First-principles data

Compound & Space group & Case & Method & Remark & Calculated maximum gap around the Fermi energy [eV] & Calculated energy gap between occupied and unoccupied states [eV] & experiment \\
\hline
hexagonal diamond Si & - & point defect Pt_{Si}, 1 in 48 & DFT-HSE06 & doubtful: the step to a band edge, which was taken from another method's bands, may not hold here & 0.653 & 0.653 & undoped Si (4-layer polytype, P63/mmc): band gap 1.2 eV (optical transmission) \\
orthorhombic CaN₂Si & Pna2₁, No. 33 & point defect P_{N} (site 1 of 2), 1 in 16 & r2SCAN+D3(BJ)-ATM & - & 3.790 & 3.790 & undoped CaN2Si (Pbca): optical gap 4.5 eV (at an unstated temperature, by diffuse reflectance) \\